SevenNet-l3i5 (machine-learned potential) gives ZrPd4AuZn2 in R-3m (at 10 GPa) a mean atomic volume of 15.3 A^3/atom.
Experimentally, CdAs2O6 (P-31m) has a = 4.827, c = 4.866 Å (293 K, diffraction). PBE predicts that cadmium metaarsenate in P-31m, No. 162 has a ρ of 5.673 g/cm3, an average nearest-neighbor distance of 1.921 angstrom, a lattice parameter a of 4.928 angstrom, a c of 4.985 angstrom and a ⟨d⟩ from the Cd site to its 6 NNs of 2.353 angstrom.
PBE+D3(BJ) predicts that ordered In<sub>0.75</sub>Ga<sub>0.25</sub>Se in P3m1, No. 156 (+1.5% uniaxial deformation along [1-100], cell otherwise fixed) has a calculated energy band gap of 0.22 eV.
In the lab, unstrained SnSe (orthorhombic layered, Pnma) shows a band gap of 0.98 eV (80 K, optical absorption). HSE06 predicts that alpha-tin selenide (shear strain of +1.5% between the [001] and [100] directions) has a calculated energy band gap of 0.96 eV.